First-principles data

Crystal; Space group; Case; Method; Remark; Result; measured
Sn3ZrS7Te; R3m; -; PBE; doubtful: the gap is so narrow that the bands may be inverted; electron band mass 0.59 m0; -
cubic WNa2O4; -; +2.4% equibiaxial strain in (001), other strain components zero; HSE06@PBE; -; computed minimum direct band gap 6.292 eV; -
RuZrSr2O6; P4/mbm; under uniaxial strain of -1% in the [110] direction; LDA; -; "mean density of states in a window of roughly ±0.4 eV centred on E_F 0.356 states/eV per atom; strain-induced change in total energy 0.972 meV per atom; uniaxial tensile stress (negative in compression) -2.377 GPa"; -
Mn2CaF10; C2; -; r2SCAN; -; magnetic moment per atom 0.46 Bohr magnetons per atom; -
CsCl-type FeTi; -; +3.6% equibiaxial strain in (001); PBE; -; V/N 13.7 Å3/atom; unstrained FeTi (Pm-3m): volume = 13.18 Å³/atom (diffraction)
ZnSiSb2; P3m1; +3.6% uniaxial strain along [0001]; PBE; -; "mean density of states in a window of roughly ±0.2 eV centred on E_F 0.318 states/eV per atom; strain-induced change in total energy 9.128 meV per atom; uniaxial tensile stress (negative in compression) 2.794 GPa"; -
ordered Hg0.5Zn0.5Te; P-4m2; +3% equibiaxial strain in (110); PBE; -; "a-axis lattice constant 4.510 Å; length of lattice vector c 6.649 Å; ρ 6.412 g/cm^3; average nearest-neighbor distance 2.762 Å; shortest bond length from Hg to its first coordination sphere 2.888 Å; longest Hg–X distance (X = first-shell neighbor) 2.888 Å"; -
WSi2O6; C222; -; PBEsol; doubtful; harmonic mean of the directional hole effective masses 1.206 m0; -
argutite (GeO2); -; +2.4% equibiaxial strain in (001); rigid-ion Morse (force field); -; V/N 9.7 Å3/atom; unstrained GeO2 (P42/mnm): volume = 9.22 Å³/atom (diffraction)
Ti2TaMoAl12; P4/mmm; -; EAM (force field); doubtful: it relaxed to a cell whose proportions differ from the given one's by over 8%; V/N 16.9 Å3/atom; -
CaLiP; P-62m; -; PET-OMat-S (machine-learned potential); -; elastic tensor component C44 46.05 GPa; -
NiCo2Ti3Si3; Amm2; under uniaxial strain of +1.5% in the [100] direction; PBE; -; mean density of states in a window of roughly ±0.2 eV centred on E_F 0.712 states/eV per atom; -
GdNaO2; I41/amd; +1% equibiaxial strain in (001); PBE; -; (001) out-of-plane strain -1.273 %; -
ZnLi; R-3m; at p = 3 GPa; PBEsol; -; "a-axis lattice constant 2.646 Å; length of lattice vector c 13.34 Å; ρ 4.452 g/cm^3; average nearest-neighbor distance 2.646 Å; shortest bond length from Zn to its first coordination sphere 2.646 Å; longest Zn–X distance (X = first-shell neighbor) 2.698 Å"; -
Pt2Ni3Fe5; R-3m; -; MACE-MPA-0 (machine-learned potential); -; formation energy from the elements 0.01 eV/atom; -
RbTaF3; Pm-3m; on the lattice of RbVF3; r2SCAN; doubtful: a missing or small moment may come from starting with too little spin, or none; computed band gap E_g 0.00 eV; -
CoBaSO; Cmcm; under uniaxial strain of +2.25% in the [010] direction; WC; -; magnetic moment per atom 0.72 Bohr magnetons per atom; -
InLiTe2; P4/mmm; -; PBEsol; -; V/N 26.2 Å3/atom; -
ZnBeS2; R3m; -; r2SCAN; -; harmonic mean of the directional hole effective masses 0.492 m0; -
SrFe2Si2O8; P-3; -; PBE+U; -; "a-axis lattice constant 5.362 Å; length of lattice vector c 7.868 Å"; -
Mg3Cd3SeTe5; Cm; -; PET-OMat-S (machine-learned potential); -; incompressibility 36 GPa; -
GaAl2Sb2As; Imm2; +1.5% biaxial strain in the (001) plane; CHGNet 0.3.0 (machine-learned potential); -; "strain-induced change in total energy 0.910 meV per atom; avg. in-plane stress (+ = tension) 0.347 GPa"; -
MnNbO4; Cmmm; at 15 GPa; PBEsol; -; V/N 9.8 Å3/atom; -
InGa2AlSb4; Pmm2; -2.25% biaxial strain in the (100) plane; PBEsol; -; "a-axis lattice constant 4.475 Å; unit cell dimension b 4.309 Å; length of lattice vector c 12.16 Å; ρ 5.442 g/cm^3; average nearest-neighbor distance 2.647 Å; shortest bond length from Sb to its first coordination sphere 2.624 Å"; -
AlN; -; under uniaxial strain of +0.5% in the [0001] direction; PBEsol; -; "harmonic mean of the directional hole effective masses 0.654 m0; strain-induced change in total energy 0.239 meV per atom; uniaxial tensile stress (negative in compression) 1.575 GPa"; -
ordered In0.5Ga0.5Sb; P3m1; under uniaxial strain of -2% in the [1-100] direction; PET-MAD-S 1.6+D3(BJ) (machine-learned potential); -; V/N 31.1 Å3/atom; -
Ti3SrBa2O9; Cmmm; under uniaxial strain of -2.4% in the [100] direction; r2SCAN; -; "longest Ba–X distance (X = first-shell neighbor) 2.871 Å; average lateral strain 0.574 %"; -
CaCO3; Pnma; +2.4% equibiaxial strain in (001); PBE; -; electron band mass 1.49 m0; -
Al3Cu; P4/mmm; -; PET-OMAD-S (machine-learned potential); -; θ_D^el 418.5 K; -
delafossite RhCuO2; -; under uniaxial strain of +0.8% in the [1-100] direction; GLLB-SC; doubtful; harmonic mean of the directional hole effective masses 2.227 m0; -
ordered MoS0.5Se1.5; P-3m1; ordered P-3m1 structure with 5% unlike-atom pairs; PET-OMat-S+D3(BJ) (machine-learned potential); -; total energy with respect to the P3m1-ordered phase 1.240 meV per atom; -
ordered W0.5Mo0.5O3; P21/m; -1% equibiaxial strain in (001); rVV10; -; "longest Mo–X distance (X = first-shell neighbor) 2.094 Å; (001) out-of-plane strain 1.599 %"; -